Calculated properties

When ordered MgSi$_{0.5}$Ge$_{0.5}$PAs (space group P1) (P1 order with 50% unlike pairs) is calculated with optB86b-vdW (remark: doubtful: it includes the strain energy of another functional's geometry), the energy relative to the C2 ordering with 67% unlike pairs is 3.007 meV atom⁻¹.
We ran PET-OMat-S (machine-learned potential) on V5MnFe4 (space group P4/mmm) and found that its Voigt–Reuss–Hill shear modulus is 69.45 GPa, its E$_{Hill}$ is 187.3 GPa, its stiffness matrix element C11 is 285.7 GPa, its stiffness matrix element C12 is 165.4 GPa, its stiffness matrix element C13 is 169.8 GPa and its stiffness matrix element C33 is 276.8 GPa.
When Co$_2$PtPd (space group P4/nmm) is calculated with PET-OMat-S (machine-learned potential), the Voigt–Reuss–Hill shear modulus is 89.55 GPa, the E$_{Hill}$ is 228.2 GPa, the stiffness matrix element C11 is 326.3 GPa, the stiffness matrix element C12 is 68.41 GPa, the stiffness matrix element C13 is 124.1 GPa and the stiffness matrix element C33 is 233.8 GPa.
We ran rVV10 on FeBr3 (space group R-3) (remark: not the ground state) and found that its maximum spin magnetic moment on a single atom is 3.796 μ_B. Experimentally, it has an ordered moment of 4.9 μB (single crystal, for Fe, 4.8 K, single-crystal neutron diffraction).